Within r2SCAN, C$_\text{N}$ in Sc$_{2}$AlN (space group No. 194) (25% C-doped) is found to have a lattice constant a of 3.227 Å, a lattice constant c of 14.62 Å, a mean distance from the doped site to its 6 nearest neighbours of 2.243 Å and a change in volume per atom of 2.200 %.
Ge$_\text{Ga}$ (site 1 of 3) in Ca$_{4}$MgGa$_{3}$ (space group No. 123) (1 of 12 replaced) was studied in r2SCAN, where its lattice constant a equals 5.247 Å, its lattice constant c equals 7.381 Å, its mean distance from the doped site to its 8 nearest neighbours equals 3.139 Å and its change in volume per atom equals -0.309 %.
S$_\text{P}$ (site 1 of 4) in CrSi$_{4}$P$_{4}$ (space group No. 1) (1 of 16 replaced) was studied in PBEsol, where its lattice constant a equals 4.924 Å, its lattice constant b equals 5.588 Å, its lattice constant c equals 6.146 Å, its mean distance from the doped site to its 4 nearest neighbours equals 2.329 Å and its change in volume per atom equals -0.603 %.
Within PBEsol, Ba2WO3F4 (space group Cc) is found to have a lattice constant a of 11.41 Å, a lattice constant b of 9.333 Å, a lattice constant c of 7.169 Å, a density of 6.281 g/cm³, a mean distance to the nearest neighbour of 2.180 Å and a β of the conventional cell of 126.2 °. Experimentally, it has a = 11.51, b = 9.38, c = 7.19 Å (powder diffraction, on the paper's own axes).
cubic ZrV$_{2}$O$_{7}$ (space group No. 205) was studied in HSE06, where its lattice constant a equals 8.888 Å. In the lab, ZrV2O7 (Pa-3) shows a = 8.752 Å (cubic, ceramic, 298 K, X-ray diffraction).
Sr$_\text{Y}$ in YPtPdIn (space group No. 186) (1 of 8 replaced) was studied in r2SCAN, where its lattice constant a equals 4.572 Å, its lattice constant c equals 9.020 Å, its mean distance from the doped site to its 8 nearest neighbours equals 3.089 Å and its change in volume per atom equals 1.144 %.
Within r²SCAN+D3(BJ), Te substituting for Br in Zr2BrCl5 (space group Amm2) (1 in 4) is found to have a lattice constant a of 6.083 Å, a lattice constant b of 10.97 Å, a lattice constant c of 6.640 Å, a mean distance from the doped site to its 2 nearest neighbours of 2.756 Å and a change in volume per atom of 1.524 %.
Ga$_{2}$AlP$_{3}$ (space group No. 5) was studied in r2SCAN, where its lattice constant a equals 12.20 Å, its lattice constant b equals 5.458 Å, its lattice constant c equals 7.718 Å, its density equals 3.532 g/cm³, its mean distance to the nearest neighbour equals 2.362 Å and its β of the conventional cell equals 108.4 °.